Au2Cu (P-3m1); PET-OMat-S (machine-learned potential); volume: 16 Å³/atom
ordered CdS0.4Se0.4Te0.2 (I-4m2); r²SCAN; volume: 29 Å³/atom
La2Y2Sc3AlO12 (P-4); MACE-MPA-0+D3(BJ) (machine-learned potential); volume: 12 Å³/atom
HfNi2Si2 (I4/mmm); GGA-PBE; volume: 14 Å³/atom
ordered Cs0.25K0.75TlO (P1); r²SCAN; volume: 25 Å³/atom
SnHgSeTe (R3m); PBE+D3(BJ); volume: 33 Å³/atom
ZnO (F-43m); GGA-PBE; volume: 12 Å³/atom; vs experiment: ZnO (P63mc): volume 11.90 Å³/atom (293 K, diffraction)
InGaAlP3 (Cm); PET-OMAD-S (machine-learned potential); volume: 22 Å³/atom
Cu2ZnSnSTe3 (P1); rev-vdW-DF2; volume: 27 Å³/atom
TiNb3Ru6Al2 (P-3m1); GGA-PBEsol; volume: 14 Å³/atom
GaBNAs (P-6m2); r2SCAN+rVV10; volume: 16 Å³/atom
W2MoS3Se3 (Cm); PBE+D3(BJ); volume: 19 Å³/atom
Mg2In3GaO8 (R-3m); GGA-PBE; volume: 13 Å³/atom
WGeSi (Cmcm); GGA-PBEsol; volume: 14 Å³/atom
GeBiSbTe4 (R3m); rev-vdW-DF2; volume: 32 Å³/atom
In3AsSbP (Cmc2_1); GGA-PBE; volume: 26 Å³/atom
Pt2PdAu (Pmm2); GGA-PBE; volume: 16 Å³/atom
C11b Cr2Al (I4/mmm); GGA-PBEsol; volume: 12 Å³/atom
B2 IrAl (Pm-3m); MACE-MPA-0 (machine-learned potential); volume: 14 Å³/atom
ordered Sn0.25Si0.25Ge0.5 (R3m); GGA-PBEsol; volume: 25 Å³/atom
ordered Sn0.5Ge0.5O2 (I4_1/a); GGA-PBEsol; volume: 10 Å³/atom
stishovite (silica) (P4_2/mnm); MACE-MPA-0 (machine-learned potential); volume: 8 Å³/atom; vs experiment: volume 7.75 Å³/atom (diffraction)
BaTaO3 (Pm-3m); GGA-PBE; volume: 14 Å³/atom
zinc-blende AlAs (F-43m); rSCAN; volume: 23 Å³/atom; vs experiment: volume 22.67 Å³/atom (diffraction)